{"compound": "Sb4SSe2Te3", "space_group": "Cm", "method": "PET-MAD-S 1.6+D3(BJ) (machine-learned potential)", "polycrystalline shear modulus in the Voigt-Reuss-Hill approximation [GPa]": 17.78, "isotropic Young's modulus in the Voigt–Reuss–Hill (VRH) scheme [GPa]": 44.09}
{"compound": "triclinic Ga6AsP3Sb2", "space_group": "P1", "method": "DFT-PBE", "CBM effective mass [m0]": 0.06}
{"compound": "orthorhombic TaSbNbAsO10", "space_group": "Amm2", "method": "DFT-r2SCAN", "remark": "doubtful: it includes the strain energy of another functional's geometry", "mixing energy relative to Ta2NbAsO10 and Sb2NbAsO10 in the Amm2 structure [meV per atom]": -0.254}
{"compound": "purple plague (AuAl2)", "space_group": "Fm-3m", "method": "DFT-PBEsol", "density of states within about 0.4 eV of the Fermi energy [states/eV per atom]": 0.316}
{"compound": "rhombohedral Fe2Co2PdPtMn2", "space_group": "R3m", "method": "DFT-PBE", "calculated electronic band gap [eV]": 0.00}
{"compound": "rhombohedral MgZr", "space_group": "R-3m", "method": "DFT-PBEsol", "E_f [eV/atom]": 0.06}
{"compound": "Sn3S2Se4", "space_group": "Cm", "system": "sheet, 1 layer", "method": "PBE+D3(BJ)", "mean NN distance [Å]": 2.650, "geometric thickness (center to center of the outermost atoms) [Å]": 3.262, "lattice constant a [Å]": 3.767, "unit-cell parameter b [Å]": 19.55}
{"compound": "monoclinic MoSSe", "space_group": "Cm", "system": "freestanding sheet, 3-layer stack", "method": "r2SCAN+D3(BJ)", "remark": "doubtful", "CBM depth below vacuum [eV]": 4.30}
{"compound": "monoclinic Pt3PdGe2Si2", "space_group": "Pm", "method": "WC", "density of states within about 0.4 eV of the Fermi energy [states/eV per atom]": 0.265}
{"compound": "trigonal Sc2In3AlN6", "space_group": "P3m1", "method": "WC", "remark": "doubtful: it includes the strain energy of another functional's geometry", "E_f [eV/atom]": -0.75}
{"compound": "cubic rubidium cadmium trifluoride (RbCdF3)", "space_group": "Pm-3m", "method": "SevenNet-0 (machine-learned potential)", "bulk modulus B [GPa]": 54, "experimental value": "bulk modulus 61.4 GPa (adiabatic)"}
{"compound": "HfNb2C3", "space_group": "Immm", "method": "DFT-PBEsol", "ρ [g cm⁻³]": 9.753, "mean NN distance [Å]": 2.241, "lattice constant a [Å]": 3.178, "unit-cell parameter b [Å]": 4.499, "length of lattice vector c [Å]": 9.534, "avg. distance from Hf to its 6 NNs [Å]": 2.259}
{"compound": "CdZnO2", "space_group": "P3m1", "system": "neutral O vacancy (next to 3 Cd and 1 Zn), 36-atom cell", "method": "DFT-r2SCAN", "avg. 1NN radial relaxation around the defect (+ outward, − inward) [Å]": -0.204, "maximum atomic displacement in the host lattice [Å]": 0.336}
{"compound": "triclinic Hg2MgZn3Se6", "space_group": "P1", "method": "DFT-PBEsol", "cell volume per atom [Å3/atom]": 25.0}
{"compound": "rhombohedral CoNi", "space_group": "R-3m", "system": "(10-10) slab, d_slab = 5.6 Å", "method": "DFT-PBEsol", "mean NN distance [Å]": 2.383, "geometric slab thickness excluding atomic radii [Å]": 4.750, "shortest interatomic distance [Å]": 2.337}
{"compound": "WSiC2", "space_group": "R3m", "method": "DFT-PBE", "density of states within about 0.2 eV of the Fermi energy [states/eV per atom]": 0.404, "⟨vF⟩ [10⁵ m/s]": 3.362}
{"compound": "monoclinic AlInGa2Sb4", "space_group": "Cm", "method": "revPBE", "remark": "doubtful: it includes the strain energy of another functional's geometry", "E_f [eV/atom]": -0.14}
{"compound": "rhombohedral TaMo4", "space_group": "R-3m", "system": "(0001) slab, d_slab = 9.1 Å", "method": "DFT-PBEsol", "E_vac − EF [eV]": 4.07}
{"compound": "tetragonal scandium tantalate (ScTaO4)", "space_group": "I-4m2", "method": "DFT-PBEsol", "cell volume per atom [Å3/atom]": 13.1}
{"compound": "B2 IrAl", "space_group": "Pm-3m", "method": "DFT-PBE", "cell volume per atom [Å3/atom]": 13.7}
{"compound": "orthorhombic cesium triiodide (CsI3)", "space_group": "Pnma", "system": "(001) slab, d_slab = 10.1 Å", "method": "HSE06@PBE", "calculated minimum vertical band gap [eV]": 2.775, "experimental value": "bulk CsI3 (Pnma): band gap 1.79 eV (single crystal)"}
{"compound": "monoclinic lanthanum lutetium oxide (LaLuO3)", "space_group": "P2_1/m", "method": "DFT-PBEsol", "remark": "doubtful", "directional harmonic mean hole mass ⟨1/mh*⟩⁻¹ [m0]": 4.866}
{"compound": "rhombohedral Al2NP", "space_group": "R3m", "system": "(11-20) slab, d_slab = 6.9 Å", "method": "DFT-HSE06", "ionisation energy [eV]": 5.79}
{"compound": "FeCo2Pt", "space_group": "C2/m", "method": "DFT-r2SCAN", "remark": "doubtful: it includes the strain energy of another functional's geometry", "E_f [eV/atom]": -0.04}
{"compound": "Ce3HfO8", "space_group": "Pm-3m", "method": "HSE03", "remark": "doubtful: it includes the strain energy of another functional's geometry", "mixing energy relative to CeO2 and HfO2 in the Fm-3m structure [meV per atom]": 44.40}
{"compound": "AlB3P2As2", "space_group": "R3m", "system": "(11-20) surface, 6.8 Å film", "method": "DFT (LDA)", "γ_surf [J/m²]": 1.26}
{"compound": "MgFeClI3", "system": "sheet", "method": "DFT-HSE06", "remark": "doubtful", "CBM depth below vacuum [eV]": 3.96}
{"compound": "cubic Sn4As3P", "space_group": "Pm-3m", "method": "DFT-PBE", "lattice constant a [Å]": 5.757}
{"compound": "rhombohedral Ga3AlO6", "space_group": "R3", "system": "In-on-Al substitution (InAl), 1-in-4 replacement", "method": "HSE06@PBE", "calculated largest Eg near the Fermi energy [eV]": 4.226, "calculated highest occupied to lowest unoccupied eigenvalue gap [eV]": 4.226, "experimental value": "Al0.5Ga1.5O3 (alloy, monoclinic beta, C2/m): band gap 5.15 eV (film, XPS energy loss onset)"}
{"compound": "tetragonal LiSbO2", "space_group": "P4mm", "system": "freestanding sheet, 1-layer", "method": "rVV10", "calculated minimum vertical band gap [eV]": 2.755}
{"compound": "B2 ScRu", "space_group": "Pm-3m", "system": "(110) surface, 13.6 Å film", "method": "DFT-PBE", "density of states within about 0.2 eV of the Fermi energy [states/eV per atom]": 0.892}
{"compound": "orthorhombic IrPtSi2", "space_group": "Pmn2_1", "system": "(100) slab, d_slab = 3.5 Å", "method": "DFT-r2SCAN", "mean NN distance [Å]": 2.368, "geometric slab thickness excluding atomic radii [Å]": 2.417, "shortest interatomic distance [Å]": 2.368}